First-principles data

compound; symmetry; case; theory; result; experiment
RuIr₂NbO₈ (ruthenium iridium niobium oxide); Imm2, no. 44; +1.5% shear strain between [100] and [010]; DFT-PBEsol; "DOS within ~0.4 eV of EF 0.416 states/eV per atom; strain energy 0.195 meV per atom; shear stress τ 0.383 GPa"; -
As₂Se₃; C2/m, no. 12; -2% biaxial strain in the (100) plane; DFT (LDA); calculated band gap 0.37 eV; unstrained As2Se3 (amorphous): optical gap 1.76 eV (298 K, Tauc gap)
LaYO₃ (lanthanum yttrium oxide); P-3m1, no. 164; +1.12% shear strain between [11-20] and [1-100]; DFT (LDA); calculated band gap 3.60 eV; -
Si; -; -; GFN1-xTB (tight binding); V/N 22.0 Å3/atom; volume 20.02 Å³/atom (298 K, diffraction)